Simulation summary

Crystal	Symmetry	Case	Theory	Result	measured
W3GeSi5	Fmm2, orthorhombic	(010) surface plane, t_film = 6.8 Å	DFT-PBEsol	average nearest-neighbor distance 2.524 Å; z_max − z_min of the slab's atomic positions 4.758 Å; min. internuclear distance 2.497 Å	-
BiSbS3	C2/m, monoclinic	-	r²SCAN+D3(BJ)	avg. distance from Bi to its 3 NNs 2.599 Å	-
In3PAs2	C2221	-	HSEsol	theoretical energy gap 0.69 eV	In3PAs2 (alloy, F-43m): band gap = 0.7 eV (0 K, transmission edge and photoluminescence)
Fe3Sn	P63/mmc	(0001) surface, 6.4 Å film	DFT-PBEsol	average nearest-neighbor distance 2.487 Å; z_max − z_min of the slab's atomic positions 4.830 Å; min. internuclear distance 2.390 Å	-